Calculated properties

- orthorhombic ordered HfSi0.5Ge0.5 (space group No. 47): PW91 volume 18.6 Å³ per atom
- cubic NiZrF6 (space group No. 225): PW91 volume 16.3 Å³ per atom
- zincblende Si0.5Ge0.5: RPBE volume 22.8 Å³ per atom
- orthorhombic ordered PtGe0.5Si0.5 (space group No. 26): PBEsol volume 15.6 Å³ per atom
- beta-SiC: PET-OMAD-S (machine-learned potential) volume 10.3 Å³ per atom; vs experimental value: volume 10.35 Å³/atom (diffraction)
- tetragonal ZrGeSb (space group No. 129): PBEsol volume 20.5 Å³ per atom
- hexagonal Ce3TaO6Cl3 (space group No. 176), +0.8% biaxial strain parallel to (0001): PET-OMat-S (machine-learned potential) volume 16.0 Å³ per atom; vs experimental value: unstrained Ce3TaO6Cl3 (P63/m): volume 15.49 Å³/atom (diffraction)
- GaN, -0.5% biaxial strain parallel to (0001): PBEsol volume 11.3 Å³ per atom; vs experimental value: unstrained GaN (P63mc): volume 11.52 Å³/atom (diffraction)
- orthorhombic TaCoAl (space group No. 65), under 3 GPa: MACE-MPA-0 (machine-learned potential) (remark: doubtful: it relaxed to a cell whose proportions differ from the given one's by over 8%) volume 14.0 Å³ per atom
- orthorhombic CrAl2B2 (space group No. 44): PET-OMat-S (machine-learned potential) volume 11.6 Å³ per atom
- monoclinic Sc2GaAl3N6 (space group No. 8): PBEsol volume 9.5 Å³ per atom
- monoclinic ordered Sc0.875In0.125N (space group No. 12), +1% biaxial strain parallel to (010): r²SCAN+D3(BJ)-ATM volume 11.6 Å³ per atom
- rhombohedral ordered Ga0.5Al1.5S3 (space group No. 146), +0.8% biaxial strain parallel to (0001): PBE volume 18.0 Å³ per atom
- AlInGa4As6 (space group Cm), +1.2% biaxial strain in the (001) plane: PBE volume 25.5 Å³ per atom
- trigonal HfSi3C2Ge2 (space group No. 156), under 6 GPa: rev-vdW-DF2 volume 14.6 Å³ per atom
- Ga2AsBi (space group P-4m2), -0.75% biaxial strain in the (110) plane: PBE volume 28.2 Å³ per atom
- Pt3Hg3Mg2 (space group Pm): PET-OMat-S (machine-learned potential) volume 19.4 Å³ per atom
- TiNbO4 (space group Cmmm), +1% uniaxial strain along [001]: PBE volume 11.4 Å³ per atom
- wurtzite GaP (space group No. 186): PBE volume 20.8 Å³ per atom; vs experimental value: GaP (F-43m): volume 20.24 Å³/atom (diffraction)
- trigonal AuGaS2 (space group No. 156): PET-MAD-S 1.6 (machine-learned potential) volume 21.4 Å³ per atom
- tetragonal MgAlLuO4 (space group No. 107): PBEsol volume 10.6 Å³ per atom
- trigonal AlNO4 (space group No. 154): SevenNet-l3i5 (machine-learned potential) volume 10.7 Å³ per atom
- rhombohedral AgNiAl3 (space group No. 160): MACE-MPA-0 (machine-learned potential) volume 15.4 Å³ per atom
- trigonal Hf3Nb3Al2C4 (space group No. 156), under 2 GPa: PBEsol volume 13.9 Å³ per atom